## GaAl2P2Sb in I-4m2, No. 119, -2.4% [001] uniaxial strain
DFT (LDA) results
theoretical minimum vertical band gap: 0.883 eV

## Cs2Cd2F4BrCl in I4mm, No. 107, cell parameters taken from Rb2Cd2F4BrCl
DFT-HSE06 results
theoretical minimum vertical band gap: 4.612 eV

## InAl2P3 in I-4m2, No. 119, +1% [001] uniaxial strain
DFT-HSE06 results
theoretical minimum vertical band gap: 2.559 eV

## ordered In0.25Ga0.75Se0.875S0.125 in P3m1, No. 156, +0.5% (0001) biaxial strain
DFT (LDA) results
theoretical minimum vertical band gap: 0.425 eV

## ordered CsBa0.25Sr0.75Bi in I-42m, No. 121
PBEsol+D3(BJ) results
theoretical minimum vertical band gap: 0.653 eV

## Ag2GeS3 in Cmc21, No. 36
TPSSh results
theoretical minimum vertical band gap: 1.433 eV
lab value: smallest direct gap = 2.13 eV (powder, UV-vis diffuse reflectance)

## CaPb2SnTe4 in P4/mmm, +2.4% biaxial strain in the (001) plane
rMGGAC results
remark: doubtful: the run may have ended in a false, metastable or unconverged electronic or spin state
theoretical minimum vertical band gap: 1.441 eV

## Al4NAs2Sb in I-42m, at 0.5 GPa
DFT-PBEsol results
theoretical minimum vertical band gap: 1.015 eV

## NaTaSe2 in P-6m2
PBE0-1/3 results
theoretical minimum vertical band gap: 2.563 eV

## Li2CN2 in I4/mmm, No. 139
GW (G0W0 from PBE) results
theoretical minimum vertical band gap: 5.909 eV

## NaZnCl3 in Cmc21, No. 36
RS-DDH results
theoretical minimum vertical band gap: 7.196 eV

## B3 BeTe, uniaxially strained by +1% along [001], zero transverse strain
DFT-r2SCAN results
theoretical minimum vertical band gap: 4.018 eV
lab value: unstrained BeTe (zinc blende, F-43m): smallest direct gap = 4.1 eV (300 K, optical reflection)